{"formula": "CsCl-type AgMg", "case": "at 4 GPa", "xc": "vdW-DF-C09", "volume [Å³ per atom]": 17.0, "measured": "AgMg (Pm-3m) at ambient pressure: volume = 18.16 Å³/atom (diffraction)"}
{"formula": "monoclinic yttrium niobate", "sg": "P21, no. 4", "case": "-1.6% biaxial strain in the (100) plane", "xc": "PBEsol", "volume [Å³ per atom]": 11.5, "measured": "unstrained YNbO4 (C2/c): volume = 12.36 Å³/atom (diffraction)"}
{"formula": "B20 manganese monosilicide", "xc": "LDA", "volume [Å³ per atom]": 10.9, "measured": "volume = 11.82 Å³/atom (diffraction)"}
{"formula": "Ruddlesden-Popper barium orthostannate", "xc": "PBEsol", "volume [Å³ per atom]": 16.3, "measured": "volume = 16.17 Å³/atom (diffraction)"}
{"formula": "bcc silver", "xc": "PET-MAD-S 1.6 (machine-learned potential)", "volume [Å³ per atom]": 17.6, "measured": "Ag (Fm-3m): volume = 17.06 Å³/atom (diffraction)"}
{"formula": "monoclinic GeSi2", "sg": "C2/m, no. 12", "xc": "PBEsol", "volume [Å³ per atom]": 20.9}
{"formula": "chalcopyrite magnesium silicon nitride", "xc": "PBE+D3", "volume [Å³ per atom]": 10.7}
{"formula": "IrNiCu4Ga4", "sg": "P4mm", "case": "-2.25% uniaxial strain along [001]", "xc": "PBEsol", "volume [Å³ per atom]": 12.8}
{"formula": "monoclinic ZnNi4Mn2Ge", "sg": "C2/m, no. 12", "case": "-2.4% uniaxial strain along [001]", "xc": "PBEsol", "volume [Å³ per atom]": 11.5}
{"formula": "tetragonal FeRb4SbCl12", "sg": "P4/mmm, no. 123", "xc": "PBE", "volume [Å³ per atom]": 31.1}
{"formula": "β′-ZnAu", "xc": "PET-MAD-S 1.6 (machine-learned potential)", "volume [Å³ per atom]": 15.6, "measured": "volume = 16.23 Å³/atom (diffraction)"}
{"formula": "rutile-type ZrO2", "sg": "P42/mnm", "xc": "LDA", "volume [Å³ per atom]": 12.4, "measured": "ZrO2 (P21/c): volume = 11.72 Å³/atom (diffraction)"}